Calculated properties

RbAg3Te2 (P-3m1, No. 164), +1.6% (0001) biaxial strain by r2SCAN+D4 => volume per atom 35.4 Å³ per atom; vs expt.: unstrained RbAg3Te2 (C2/m): volume 28.47 Å³/atom (diffraction)
wurtzite ZnTe (P63mc), +2.4% biaxial strain in the (0001) plane by PBEsol => volume per atom 28.9 Å³ per atom; vs expt.: unstrained ZnTe (P63mc): volume 27.59 Å³/atom (diffraction)